DFT results

At the rVV10 level, Bi5SbSe2Te7 in P3m1 shows a cell volume per atom of 34.4 Å³ per atom.
According to DFT (LDA), γ-CuTi-type ZrAg has a cell volume per atom of 18.9 Å³ per atom. In experiments on it, the volume is 19.85 Å³/atom (diffraction).